Simulation summary

Ga3AsSe2 [P3m1, no. 156] was studied in r2SCAN+D4, where its density equals 5.09 g/cm³ and its energy above competing phases equals 33 meV/atom.

Within r2SCAN+rVV10, HfSb2S5 [C2/m] is found to have a formation energy of -0.86 eV per atom.

Within DFT-PBEsol, Tl2Ba2CuO6 [I4/mmm, no. 139] is found to have a volume of 15.6 Å³ per atom. Measurements on Tl2Ba2CuO6 (Cmce) find a volume of 15.87 Å³/atom (diffraction).

ramsdellite TiO2 [Pnma, no. 62] was studied in hybrid DFT (HSE06), where its theoretical least direct gap equals 4.32 eV. In experiments on TiO2 (anatase, I41/amd), the smallest direct gap is 3.5 eV.